Computed values

| Formula | Space group | System | Functional | Result | lab value |
|---|---|---|---|---|---|
| MgZrSb | I4/mmm | - | r2SCAN meta-GGA | bulk modulus 71 GPa | - |
| Ba₂Bi₂O₅ | P2₁/c | - | r2SCAN+rVV10 | largest acousto-optic figure of merit for longitudinal sound 26.04 10⁻¹⁵ s³/kg; largest Brillouin figure n⁷p²/ρv 530.6 10⁻⁹ m² s/kg; change of the mean refractive index with pressure 14.88 10⁻³ per GPa; largest stress-optic coefficient 15.5 per TPa | - |
| Ca2Cu3Si5 | Ibam | - | r2SCAN meta-GGA | volume 16.1 Å³/atom | - |
| Cu₂CdSiSe₃S | Cm | - | AMSET without the carriers' screening of phonons (r2SCAN's bands fitted to HSE06's, with spin-orbit coupling) | share of polar phonons in the pure crystal's scattering of electrons at 600 K 94 %; ratio of the best axis's peak power factor with electrons at 600 K by AMSET to the worst axis's at that doping 1.1; peak power factor with electrons at 600 K by AMSET along the best axis 5.7 μW/(cm K²); conductivity with 10¹⁹ electrons per cm³ at 600 K by AMSET 178 S/cm; mobility with 10¹⁹ electrons per cm³ at 600 K by AMSET 111 cm²/(V s) | - |
| RbSrTaS4 | Pnma | - | r2SCAN+rVV10 | formation energy -1.67 eV/atom | - |
| MnIBr₃ | P2/c | - | r2SCAN+U+rVV10 | density 3.64 g/cm³; energy above competing phases 171 meV/atom | - |
| DyAgSi | P6̄2m | - | r2SCAN, from the Fermi surface | mean plasma frequency 1.42 eV | - |
| Ti₃GaO | Cmcm | - | r2SCAN, with independent particles | film's extinction coefficient k at 193 nm 1.87; film's refractive index n at 193 nm 1.51; thickness for an optical density of 3 at 193 nm 58 nm | - |
| Sc3As2Se | Immm | - | r2SCAN meta-GGA | volume 20.5 Å³/atom | - |
| InSiS₃ | R3̄ | temperature: 300 | r2SCAN+rVV10 | lattice thermal conductivity in its best direction at 300 K by the Boltzmann equation in r2SCAN 6.67 W/(m K); mean lattice thermal conductivity with one isotope of each element at 300 K by the Boltzmann equation in r2SCAN 5.21 W/(m K); share of the heat-carrying phonons' scattering that is by four-phonon collisions at 300 K by the Boltzmann equation in r2SCAN 5.8 %; free path beyond which half of the heat is carried at 300 K by the Boltzmann equation in r2SCAN 88.2 nm; lattice thermal conductivity along a at 300 K by the Boltzmann equation in r2SCAN 6.67 W/(m K); lattice thermal conductivity along b at 300 K by the Boltzmann equation in r2SCAN 6.67 W/(m K) | - |
| Zr₂GeN | P6₃/mmc | - | anisotropic Eliashberg theory in r2SCAN | superconducting temperature by anisotropic Eliashberg theory in r2SCAN, with any correction for spin-orbit coupling 3.9 K | - |
| (121) Mo₅GaC₂ surface | Immm | - | r2SCAN meta-GGA | surface energy 2.49 J/m2 | - |
| CaAg₆Ge₂ | P3̄m1 | - | r2SCAN+rVV10, from the Fermi surface | mean plasma frequency 4.64 eV | - |
| ZnBe₃Te₄ | I4̄2m | temperature: 300 | r2SCAN+rVV10 | lattice thermal conductivity in its best direction at 300 K by the Boltzmann equation in r2SCAN 23.87 W/(m K); mean lattice thermal conductivity with one isotope of each element at 300 K by the Boltzmann equation in r2SCAN 25.81 W/(m K); share of the heat-carrying phonons' scattering that is by four-phonon collisions at 300 K by the Boltzmann equation in r2SCAN 7.1 %; free path beyond which half of the heat is carried at 300 K by the Boltzmann equation in r2SCAN 165.3 nm; lattice thermal conductivity along a at 300 K by the Boltzmann equation in r2SCAN 23.87 W/(m K); lattice thermal conductivity along b at 300 K by the Boltzmann equation in r2SCAN 23.87 W/(m K) | - |
| BaCu₂O₂ | I4₁/amd | - | HSE06, on the structure from r2SCAN+rVV10, of the electrons alone, at long wavelengths | birefringence in HSE06 0.020; refractive index in HSE06 2.187 | - |
| (110) Ca₂LaGeN surface | P4/mmm | - | r2SCAN meta-GGA | surface energy 0.84 J/m2 | - |
| AgMg₂AlSe₄ | I4̄2m | - | HSE06 hybrid DFT | net magnetic moment 0.00 μB/atom | - |
| LiTaSiO₅ | P2₁/c | - | r2SCAN meta-GGA | volume 11.9 Å³/atom | volume = 11.91 Å³/atom (diffraction) |
| AgZn₅ | P6̄2m | - | GGA-PBEsol | computed band gap 0.00 eV | - |
| AsTeSe₂ | P1 | - | HSE06 hybrid DFT | complexity factor of the electrons in HSE06 2.6; electron mass in HSE06, in the lightest direction 0.13 mₑ; electron mass in HSE06, in the heaviest direction 1.86 mₑ; least vertical distance from the electrons' band to the next, near its edge, in HSE06 0.40 eV; assured complexity factor of the electrons in HSE06 2.6; assured density-of-states mass of the electrons in HSE06 0.61 mₑ | - |
| Ba3BiBO3 | P63/mmc | temperature: 900, bands: hse06, carriers: holes, doping: 19 | strained cells' levels (r2SCAN, without spin-orbit coupling) | holes' deformation potential 1.9 eV | - |
| Ga₇AlP₈ | F4̄3m | - | HSE06 hybrid DFT | highest vibration at Γ, without the longitudinal shift, in HSE06 437 cm⁻¹; scattering efficiency of the strongest Raman line between 150 and 450 cm⁻¹ in HSE06 364.7 10⁻⁹ per cm and steradian; scattering efficiency of all the Raman lines between 150 and 450 cm⁻¹, longitudinal ones aside, in HSE06 609.4 10⁻⁹ per cm and steradian; share of the strongest Raman line between 150 and 450 cm⁻¹ in the spectrum's area, in HSE06 58 %; strongest Raman line between 150 and 450 cm⁻¹ in HSE06 361 cm⁻¹ | - |
| Cu2In2SeS3 | C2 | - | HSE06 hybrid DFT | computed band gap 1.12 eV | CuInS1.5Se0.5 (alloy, I-42d): band gap = 1.3 eV (film, spray pyrolysis) |
| (310) Ni₄SnSb₁₂ surface | Im3̄ | ISPIN = 1 | r2SCAN meta-GGA | work function 4.45 eV | - |
| Sc4HfN4 | R-3m | - | r2SCAN meta-GGA | shear modulus 97 GPa; Young's modulus 242 GPa | - |
| Li₃Ba₂TaN₄ | C2/c | - | r2SCAN meta-GGA | formation energy -1.03 eV/atom | - |
| C₄H₇AsO₂S₂ | Fdd2 | - | r2SCAN+rVV10 | bulk modulus 16 GPa | - |
| GeAs₂ | Pbam | - | HSE06 hybrid DFT | computed least direct gap 1.33 eV | band gap = 1.06 eV |
| PbZrO₄ | P2/c | wavelength: 248, thickness: 2000, diameter: 50, bias: 3, gap: HSE06, bands: semilocal | AMSET (on r2SCAN's bands) | mobility of electrons in the photodiode 67.5 cm²/(V s); mobility of holes in the photodiode 5.8 cm²/(V s) | - |
| Li₂HgSiTe₄ | I4̄2m | - | HSE06 hybrid DFT | computed least direct gap 1.62 eV | - |
| BaSn2O3 | C2/c | - | TASK | computed excess of the least direct gap over the band gap in TASK 0.46 eV | - |
| FeGeO₃ clinopyroxene | C2/c | - | r2SCAN+U | bulk modulus 125 GPa | FeGeO3 (phase not stated): bulk modulus = 90 GPa |